Computed values

At the HSE06 level, galena (lead(II) sulfide) (Fm-3m) shows a calculated lowest direct band-gap energy E_dir of 0.781 eV. Measurements on it find a smallest direct gap of 0.41 eV (rocksalt, 300 K, direct).
According to PW91, HfSi4C5 (I-4) has a calculated lowest direct band-gap energy E_dir of 2.009 eV.
At the revPBE+D3(BJ)-ATM level, GeSiN2O (P2_1) (+0.75% biaxial strain in the (100) plane) shows a calculated lowest direct band-gap energy E_dir of 3.866 eV.
At the PBEsol level, TiSnO4 (Pnc2) (-2.4% uniaxial strain along [010]) shows a calculated lowest direct band-gap energy E_dir of 2.787 eV.
At the r2SCAN level, a 2D slab of ZrSn3S8 (+0.75% uniaxial strain in its plane, at right angles to a shortest lattice vector) shows a calculated lowest direct band-gap energy E_dir of 1.500 eV.
According to HSE06@PBE, Ga2AlAs3 (Imm2) (-0.75% biaxial strain in the (001) plane) has a calculated lowest direct band-gap energy E_dir of 1.742 eV.
At the HSE06@PBE level, Ga5AlP6 (Pm) (+3% biaxial strain in the (001) plane) shows a calculated lowest direct band-gap energy E_dir of 2.028 eV.
According to PBE, KLaPdO3 (C2/m) (-1.6% biaxial strain in the (010) plane) has a calculated lowest direct band-gap energy E_dir of 0.696 eV.
According to GLLB-SC, silicon dioxide (P6_222) has a calculated lowest direct band-gap energy E_dir of 9.985 eV. As measured, SiO2 (P42/mnm) has an optical gap of 8.75 eV (single crystal, 290 K, optical absorption threshold).
According to PBE, Y4GaAlAs6 (P3m1) has a calculated lowest direct band-gap energy E_dir of 0.564 eV.
According to GW (G0W0 from PBE), ordered Sn0.125Ge0.125Si0.75 (P-42m) has a calculated lowest direct band-gap energy E_dir of 0.573 eV.
According to PBEsol+D3(BJ), Ca2NI (R-3m) (-3% uniaxial strain along [11-20], other dimensions held) has a calculated lowest direct band-gap energy E_dir of 2.250 eV.
At the LDA level, Ti3SiC4 (P-43m) shows a calculated lowest direct band-gap energy E_dir of 0.628 eV.
According to PBE0, Ga2TiO5 (C2/c) has a calculated lowest direct band-gap energy E_dir of 4.935 eV.
At the LDA level, ordered In0.5Al0.5Sb (R3m) (on the lattice of InGaSb2) shows a calculated lowest direct band-gap energy E_dir of 0.546 eV.
At the PBE0@PBE level, a 2D slab of cadmium sulphide shows a calculated lowest direct band-gap energy E_dir of 3.924 eV.
At the r2SCAN level, In2Ga2SSe3 (P3m1) (at 2 GPa) shows a calculated lowest direct band-gap energy E_dir of 1.049 eV.
At the PBE level, KLiTa2O6 (R3) (at 6 GPa) shows a calculated lowest direct band-gap energy E_dir of 3.200 eV.
According to PBE, BeLa2Sb2Se (P-6m2) has a calculated lowest direct band-gap energy E_dir of 0.661 eV.
At the HSEsol level, NaInSi2O6 (C2/c) shows a calculated lowest direct band-gap energy E_dir of 5.561 eV.
According to PBE, half-Heusler TaFeSb (F-43m) (-3% uniaxial strain along [110]) has a calculated lowest direct band-gap energy E_dir of 1.494 eV.
According to LDA, WSeS (P-3m1) has a calculated lowest direct band-gap energy E_dir of 0.939 eV. Measurements on WSeS (alloy, P63/mmc) find an optical gap of 1.77 eV (1 layer, micro-photoluminescence peak).
At the GW (G0W0 from PBE) level, Al4PAs3 (Pmm2) shows a calculated lowest direct band-gap energy E_dir of 2.045 eV.
At the LAK level, Mg2Hg3Te5 (Imm2) shows a calculated lowest direct band-gap energy E_dir of 0.825 eV.
According to PBE, ordered ZnS0.8Se0.2 (R3m) (-1.5% uniaxial strain along [11-20]) has a calculated lowest direct band-gap energy E_dir of 1.407 eV.
According to r2SCAN, Sn2FeH6 (Fm-3m) (on the lattice of Pb2FeH6) has a calculated lowest direct band-gap energy E_dir of 0.719 eV.
According to r²SCAN+D3(BJ)-ATM, Ga2GeSiO7 (Cm) (on the lattice of In2GeSiO7) has a calculated lowest direct band-gap energy E_dir of 2.404 eV.
At the PBE level, cadmium metastannate (C2/m) (-1% biaxial strain in the (001) plane) shows a calculated lowest direct band-gap energy E_dir of 0.601 eV. As measured, unstrained CdSnO3 (Pnma) has a band gap of 3.0 eV (powder).
At the GW (G0W0 from PBE) level, BaCd2P2 (P-3m1) (+1.6% biaxial strain in the (0001) plane) shows a calculated lowest direct band-gap energy E_dir of 1.018 eV. As measured, unstrained BaCd2P2 (P-3m1) has a band gap of 1.46 eV (powder, photoluminescence).
At the LDA level, tetragonal zirconium dioxide (-4.5% biaxial strain in the (100) plane, other dimensions held) shows a calculated lowest direct band-gap energy E_dir of 3.989 eV. In experiments on ZrO2 (tetragonal, P42/nmc), the smallest direct gap is 5.87 eV (film, nanostructure, 5 nm layers in Al2O3 nanolaminate, Al2O3 absorption subtracted, optical transmission and reflection).
At the PBE0@PBE level, LaAgSTe (P2_1/c) (-1.6% biaxial strain in the (010) plane) shows a calculated lowest direct band-gap energy E_dir of 2.074 eV.
According to PBEsol, zinc-blende ZnSe (F-43m) has a calculated lowest direct band-gap energy E_dir of 1.241 eV. Measurements on ZnSe (F-43m) find a band gap of 2.58 eV (298 K, direct).